Simulation summary

PET-MAD-S 1.6 (machine-learned potential) gives AlGaSeO₆ (space group P4̄2₁m, no. 113) an atomic volume of 9.2 Å^3/atom.
In the lab, PbZrO3 (Pbam) shows a volume of 14.25 Å³/atom (300 K, diffraction). MACE-MPA-0 (machine-learned potential) gives PbZrO3 (space group P4mm) an atomic volume of 15.2 Å^3/atom.